{"formula": "germylsodium", "sg": "No. 11", "xc": "r2SCAN meta-GGA", "heat of formation [eV per atom]": -0.09}
{"formula": "Pd3Cu2", "sg": "No. 166", "case": "pressure: 8 GPa", "xc": "DFT (PBEsol)", "V/N [Å³ per atom]": 12.9}
{"formula": "InGa6Sb5As2", "sg": "No. 160", "xc": "PET-MAD-S 1.6 (machine-learned potential)", "heat of formation [eV per atom]": -0.28}
{"formula": "ordered GeS0.2Se0.6Te0.2", "sg": "No. 160", "case": "-1% biaxial strain parallel to (0001)", "xc": "DFT (PBEsol)", "remark": "doubtful: it relaxed to a cell whose proportions differ from the given one's by over 8%", "V/N [Å³ per atom]": 22.0}
{"formula": "SrIr2O6", "sg": "No. 162", "case": "sheared by +1.8% between the [11-20] and [1-100] axes", "xc": "SevenNet-0 (machine-learned potential)", "minimum optical phonon frequency ω_min at the Γ point (imaginary modes negative) [cm⁻¹]": 90.91}
{"formula": "GaAl2P2Sb", "sg": "I-4m2", "case": "+2% biaxial strain in the (001) plane", "xc": "r2SCAN meta-GGA", "calculated energy gap [eV]": 1.22}
{"formula": "ordered Cs0.5Rb0.5I0.25Br0.75", "sg": "No. 8", "xc": "r2SCAN meta-GGA", "heat of formation [eV per atom]": -2.01}
{"formula": "GST124", "sg": "No. 160", "case": "sheared by +2.25% between the [1-100] and [0001] axes", "xc": "rVV10", "total energy per atom referenced to zero strain [meV atom⁻¹]": 0.623, "shear component of the stress tensor [GPa]": 0.286}
{"formula": "CuAu-ordered copper aluminum diselenide", "xc": "r2SCAN meta-GGA", "heat of formation [eV per atom]": -0.75}
{"formula": "ordered Mg0.5Zn0.5S", "sg": "No. 122", "case": "ε = +3% along [110], all other strain components zero", "xc": "DFT-LDA", "calculated minimum vertical band gap [eV]": 2.284}
{"formula": "TaMo3N4", "sg": "P-3m1", "xc": "HSE06 hybrid DFT", "V/N [Å³ per atom]": 10.0}
{"formula": "ordered K3AuI0.5Br1.5", "sg": "No. 5", "xc": "DFT (PBEsol)", "minimum optical phonon frequency ω_min at the Γ point (imaginary modes negative) [cm⁻¹]": 31.44}
{"formula": "ordered In0.25Ga0.75N", "sg": "No. 160", "case": "sheared by +1.5% between the [1-100] and [11-20] axes", "xc": "r2SCAN meta-GGA", "total energy per atom referenced to zero strain [meV atom⁻¹]": 0.902, "shear component of the stress tensor [GPa]": 1.555}
{"formula": "AgAuICl", "sg": "No. 8", "xc": "evGW@r2SCAN", "calculated minimum vertical band gap [eV]": 4.183}
{"formula": "AuInSn2", "sg": "No. 99", "xc": "r2SCAN-L", "remark": "doubtful", "Fermi-surface average of vF [10⁵ m/s]": 8.236}
{"formula": "CsCuC2", "sg": "No. 131", "case": "[110] axis strained uniaxially by -0.75%", "xc": "HSE06+BSE", "binding energy Eb of the lowest-energy direct exciton [eV]": 0.711}
{"formula": "SrAl2Te4", "sg": "No. 97", "xc": "r2SCAN meta-GGA", "V/N [Å³ per atom]": 33.9}
{"formula": "ZrAgAu", "sg": "No. 107", "xc": "r2SCAN meta-GGA", "heat of formation [eV per atom]": -0.36}
{"formula": "Zr2Nb4C3", "sg": "No. 164", "xc": "BLYP", "calculated energy gap [eV]": 0.00}
{"formula": "HfInTe2", "sg": "No. 166", "case": "in the unit cell of HfInSe2", "xc": "r2SCAN meta-GGA", "bulk resistivity × MFP, basal plane [10⁻¹⁶ Ω m²]": 14.90, "ρ0 × λ (∥ c) [10⁻¹⁶ Ω m²]": 21.96}
{"formula": "Cs2GeCl2I2", "sg": "No. 139", "xc": "DFT (PBEsol)", "remark": "without LO-TO splitting", "top zone-centre optical mode [cm⁻¹]": 139}
{"formula": "TaRuSb", "sg": "No. 216", "case": "[001] axis strained uniaxially by +2.4%", "xc": "DFT (PBEsol)", "V/N [Å³ per atom]": 19.3}
{"formula": "TiSSe", "sg": "No. 186", "xc": "HSE06+D3(BJ)", "remark": "doubtful", "calculated minimum vertical band gap [eV]": 0.706}
{"formula": "Y3RhZn2", "sg": "No. 123", "xc": "PET-OMat-S (machine-learned potential)", "heat of formation [eV per atom]": -0.54}
{"formula": "L12 TiIr3", "sg": "No. 221", "case": "-1% biaxial strain parallel to (111)", "xc": "HSE06 hybrid DFT", "V/N [Å³ per atom]": 13.9, "observed": "unstrained TiIr3 (Pm-3m): volume = 14.36 Å³/atom (diffraction)"}
{"formula": "Ti5Al", "sg": "Cmmm", "xc": "HSE06 hybrid DFT", "heat of formation [eV per atom]": -0.14}
{"formula": "Fe2Pd", "sg": "No. 65", "xc": "MACE-MPA-0 (machine-learned potential)", "remark": "without LO-TO splitting", "top zone-centre optical mode [cm⁻¹]": 197}
{"formula": "TiVN", "sg": "P4/mmm", "xc": "PET-OMat-S (machine-learned potential)", "minimum optical phonon frequency ω_min at the Γ point (imaginary modes negative) [cm⁻¹]": 182.9}
{"formula": "LuLi2GaS4", "sg": "No. 82", "xc": "SCAN", "calculated minimum vertical band gap [eV]": 3.590}
{"formula": "ordered SnS0.2Te0.8", "sg": "No. 166", "xc": "MACE-MPA-0 (machine-learned potential)", "VRH shear modulus G [GPa]": 20.28, "VRH-averaged elastic modulus E [GPa]": 52.13, "elastic modulus C11 [GPa]": 66.43, "elastic modulus C12 [GPa]": 24.81, "elastic modulus C13 [GPa]": 31.79, "elastic modulus C33 [GPa]": 54.56}
{"formula": "ordered PbZnSe1.5Te0.5", "sg": "No. 6", "xc": "DFT-LDA", "heat of formation [eV per atom]": -0.45}
{"formula": "La3ZnIn2", "sg": "No. 123", "case": "+0.75% biaxial strain parallel to (001)", "xc": "HSE06 hybrid DFT", "density of states within about 0.2 eV of the Fermi energy [states/eV per atom]": 0.590, "total energy per atom referenced to zero strain [meV atom⁻¹]": 0.788, "average in-plane stress (tensile positive) [GPa]": 0.494}